First-principles data

Calculations on Mo<sub>5</sub>RuV<sub>6</sub> (space group Immm) with r²SCAN yield an atomic volume of 14.1 A^3/atom.

With r²SCAN, we obtain for scandium oxysulfide (space group P2<sub>1</sub>/m) an atomic volume of 14.7 A^3/atom. Experimentally, Sc2O2S (P63/mmc) has a volume of 13.43 Å³/atom (diffraction).

Calculations on F<sub>2</sub>Mg<sub>3</sub>Nb<sub>4</sub>O<sub>12</sub> (space group C2/c) with r²SCAN yield an atomic volume of 11.4 A^3/atom.

Calculations on Al<sub>7</sub>FeO<sub>48</sub>Ta<sub>16</sub> (space group Cmmm) with r²SCAN yield an atomic volume of 10.8 A^3/atom.

Calculations on CuN<sub>3</sub>Si<sub>2</sub> (space group Cmc2<sub>1</sub>) with r²SCAN+rVV10 yield an atomic volume of 9.8 A^3/atom.

With r²SCAN, we obtain for Cu<sub>3</sub>W<sub>7</sub>Zr<sub>2</sub> (space group P4/mmm) an atomic volume of 15.9 A^3/atom.

With r²SCAN, we obtain for NaCaBiMoO6 (space group P21, no. 4) an atomic volume of 16.3 A^3/atom.

With r²SCAN, we obtain for TbRu2Si2 (space group I4/mmm) an atomic volume of 16.6 A^3/atom. Experimentally, it has a volume of 16.53 Å³/atom (diffraction).

Calculations on Si<sub>2</sub>Ti<sub>2</sub>V (space group P4/mbm) with PBEsol yield an atomic volume of 14.2 A^3/atom.

Calculations on BeC<sub>13</sub>N<sub>2</sub>Si<sub>16</sub> (space group Pm) with r²SCAN yield an atomic volume of 10.5 A^3/atom.

With r²SCAN+U, we obtain for Ba<sub>6</sub>HfMg<sub>2</sub>MnMo<sub>2</sub>O<sub>18</sub> (space group I4/mmm) an atomic volume of 13.3 A^3/atom.

Calculations on O<sub>7</sub>Ti<sub>6</sub> (space group P4<sub>3</sub>2<sub>1</sub>2) with r²SCAN yield an atomic volume of 11.2 A^3/atom.

Calculations on praseodymium aluminate (space group R-3c) with r²SCAN yield an atomic volume of 10.7 A^3/atom. In experiments on PrAlO3 (R-3c), the volume is 10.78 Å³/atom (diffraction).

Calculations on IO<sub>7</sub>Ta<sub>3</sub> (space group Cmcm) with r²SCAN yield an atomic volume of 16.0 A^3/atom.

Calculations on Lu<sub>15</sub>MgO<sub>40</sub>SbTi<sub>7</sub> (space group P1) with r²SCANh yield an atomic volume of 13.8 A^3/atom.

Calculations on S<sub>4</sub>SiTh (space group P2<sub>1</sub>/c) with PBEsol yield an atomic volume of 22.0 A^3/atom.